DFT results

When Hf₅C₄N in R3̄m, rhombohedral is calculated with SevenNet-0 (machine-learned potential), the volume is 12.4 Å3/atom.
We ran DFT-r2SCAN on Ni₃Cu₂Zn₃ in Immm, orthorhombic and found that its volume is 11.6 Å3/atom.
When Ti2Al2WRu3 in P4mm is calculated with rMS-RPBEl, the volume is 14.4 Å3/atom.
When TaV₂ Laves phase in Fd3̄m, cubic is calculated with DFT (LDA), the volume is 14.2 Å3/atom. When it is measured, the volume is 15.29 Å³/atom (diffraction).
When PbAl₂ZrO₆ in R32, rhombohedral is calculated with DFT-HSE06, the volume is 10.4 Å3/atom.
When BaSr2CaSn2Ti2O12 in R3m is calculated with DFT-r2SCAN, the volume is 12.8 Å3/atom.
When alpha-TeO2 in P41212 (-2% uniaxial strain along [001]) is calculated with DFT-HSE06, the volume is 14.9 Å3/atom. In the lab, unstrained TeO2 (P41212) shows a volume of 14.66 Å³/atom (diffraction).
We ran PET-OMat-S (machine-learned potential) on Au2CuGe4 in R-3m and found that its volume is 19.3 Å3/atom.
When CuAsN₂ in Fdd2, orthorhombic (atomic ordering with I4̄ symmetry) is calculated with PET-MAD-S 1.6 (machine-learned potential), the volume is 11.0 Å3/atom.
When Ca₂PdIr₃Ge₂P₂ in C2, monoclinic is calculated with DFT-PBEsol, the volume is 16.8 Å3/atom.
We ran r²SCAN+rVV10 on C7H5BrO2 in P21 and found that its volume is 10.7 Å3/atom.
When WCo₃ in P6̄m2, hexagonal is calculated with rVV10, the volume is 12.6 Å3/atom. Experiment gives WCo3 (P63/mmc) a volume of 11.69 Å³/atom (diffraction).
When CuTa2O6 in P42/mnm (-1.5% uniaxial strain along [110]) is calculated with PET-OMat-S (machine-learned potential), the volume is 11.7 Å3/atom.
We ran r²SCAN+rVV10 on YCuC in P42/mmc and found that its volume is 15.7 Å3/atom.
When BaRh3Cd2 in P6/mmm is calculated with DFT-r2SCAN, the volume is 20.5 Å3/atom.
When ScRuZn₅ in P4/mmm, tetragonal (biaxial ε_∥ = -2.4%, (001) plane) is calculated with MACE-MPA-0 (machine-learned potential) (remark: doubtful: it relaxed to a cell whose proportions differ from the given one's by over 8%), the volume is 17.1 Å3/atom.